With PBEsol, we obtain for Be3Al in #187 a formation energy of 0.34 eV per atom. Calculations on CuPt-ordered Ga2AsSb in #160 (-2.25% biaxial strain in the (0001) plane) with LDA (remark: doubtful: the average over energy may be far from the value at the Fermi level itself, and can even change the other way) yield a density of states within about 0.2 eV of the Fermi level of 0.023 states/eV per atom. Calculations on Ge5SiP6 in #8 (+2.4% uniaxial strain along [100]) with LDA yield a calculated band gap of 0.23 eV. With HSE06@PBE, we obtain for a sheet of GeSb2Te4 (remark: doubtful) an electron affinity of 4.52 eV. Calculations on BiScAlN3 in #156 with r2SCAN yield a formation energy of -0.72 eV per atom. Calculations on LuRe2FeO8 in P2/c with PBE+U yield a net magnetic moment of 0.00 μB per atom. With GLLB-SC, we obtain for KAuBrI in #160 (at 1.5 GPa) (remark: doubtful) a hole mass (harmonic mean over directions) of 0.210 m_e. Calculations on Ge2N2O in #36 with RPBE yield a formation energy of -0.34 eV per atom. With PBEsol, we obtain for ScIn3O6 in #146 a volume of 12.4 Å³ per atom. Calculations on a two-dimensional (2D) nanosheet of W3S5Te (-0.75% biaxial strain in its plane) with PBEsol (remark: doubtful) yield an ionization potential of 5.11 eV. Calculations on double perovskite ScPb2SbO6 (-1.5% biaxial strain in the (111) plane) with SevenNet-l3i5 (machine-learned potential) (remark: doubtful: the cells may differ in a second way, such as a distortion that only some of them made, so their differences needn't come from the stated change) yield a volume of 13.5 Å³ per atom. With GFN1-xTB (tight binding), we obtain for NiSi2 in #225 a volume of 15.0 Å³ per atom. As measured, it has a volume of 13.17 Å³/atom (diffraction).